compound & symmetry & case & experiment & theory & result \\
\hline
9R perovskite barium metasilicate & - & +2.4% isotropic strain within the (11$\bar{2}$0) plane & - & LDA & calculated minimum direct band gap 3.319 eV \\
K$_2$PtAs$_2$ & Cmcm & keeping the K$_2$PtP$_2$ lattice & - & HSE06 & calculated minimum direct band gap 1.092 eV \\
ordered Hf$_{0.5}$Ti$_{0.5}$SiS$_4$ & I$\bar{4}$m2 & -0.75% [100] uniaxial strain & - & PBEsol & calculated minimum direct band gap 1.161 eV \\
BaAg2GeSSe3 & P1 & - & - & vdW-DF-C09 & calculated minimum direct band gap 0.781 eV \\
Ba$_2$H$_3$Cl & P$\bar{3}$m1 & - & - & HSE06 & calculated minimum direct band gap 3.492 eV \\
ordered Cd$_{0.5}$Mg$_{0.5}$S$_{0.5}$Se$_{0.5}$ & R3m & -0.75% isotropic strain within the (0001) plane & - & PBEsol & calculated minimum direct band gap 1.130 eV \\
NaAuP$_2$ & Cm & - & - & HSE06 & calculated minimum direct band gap 1.890 eV \\
ordered Mg$_{0.5}$Hg$_{0.5}$SnAs$_{1.5}$P$_{0.5}$ & P1 & ε$_{biax}$ = +2.25% in the (001) plane, all other strains zero & - & LAK & calculated minimum direct band gap 0.346 eV \\
β-cristobalite-type germanium(IV) oxide & I$\bar{4}$2d & +1.2% [001] uniaxial strain & unstrained GeO2 (rutile, P42/mnm): band gap 4.68 eV (10 K, optical absorption) & DD-RSH-CAM & calculated minimum direct band gap 8.815 eV \\
Na$_2$ZnSnS$_4$ & I$\bar{4}$2m & - & Na2ZnSnS4 (tetragonal, I-4): band gap 3.1 eV & PBEsol+D3(BJ) & calculated minimum direct band gap 1.446 eV \\
tolovkite (IrSbS) & P213 & - & - & DD-r2SCANH & calculated minimum direct band gap 2.207 eV \\
ZnSiN2 & I-42d & - & - & HSE06 & calculated minimum direct band gap 4.764 eV; hole conductivity effective mass (directional harmonic mean) 1.118 m0 \\
ScGa4AlSb6 & P3m1 & - & - & PBEsol & calculated minimum direct band gap 0.362 eV \\
LiH2I & P21/m & - & - & rVV10 & calculated minimum direct band gap 4.464 eV \\
zinc blende ZnS & - & ε$_{biax}$ = +1.6% in the (110) plane, all other strains zero & unstrained ZnS (sphalerite, F-43m): band gap 3.6 eV & GW (G0W0 from r2SCAN) & calculated minimum direct band gap 3.394 eV \\
ordered Mg$_{0.75}$Cd$_{0.25}$O & Cmmm & - & - & SCAN0 & calculated minimum direct band gap 5.384 eV \\
MgAg2TiSe4 & I-4 & +1.5% shear strain between [110] and [001] & - & HSE06 & calculated minimum direct band gap 2.383 eV \\
distrontium stannate & P2$_1$/m & - & Sr2SnO4 (Cmce): optical gap 4.6 eV (roughly, at an unstated temperature, by optical absorption) & DD-r2SCANH & calculated minimum direct band gap 5.730 eV \\
ordered In$_{0.5}$Al$_{0.5}$As$_{0.25}$Sb$_{0.75}$ & P3m1 & - & - & HSE06 & calculated minimum direct band gap 0.220 eV \\
titanium orthosilicate & Cmmm & - & - & vdW-DF3-opt1 & calculated minimum direct band gap 1.099 eV \\
CuPt-ordered In$_{0.5}$Al$_{0.5}$P & R3m & +2% [0001] uniaxial strain & In0.5Al0.5P (zincblende random alloy, F-43m): smallest direct gap 2.6 eV (film, low-temperature optical absorption) & vdW-DF3-opt1 & calculated minimum direct band gap 1.305 eV \\
CdPbF$_6$ & R$\bar{3}$ & - & - & PBEsol+D3 & calculated minimum direct band gap 2.065 eV \\
cubic boron monoarsenide & - & 6 GPa & BAs (F-43m) at ambient pressure: smallest direct gap 4.12 eV (298 K, ellipsometry) & HSE06 & calculated minimum direct band gap 4.180 eV \\
CaAuF$_5$ & P$\bar{1}$ & -0.5% isotropic strain within the (001) plane & - & DD-RSH-CAM & calculated minimum direct band gap 8.961 eV \\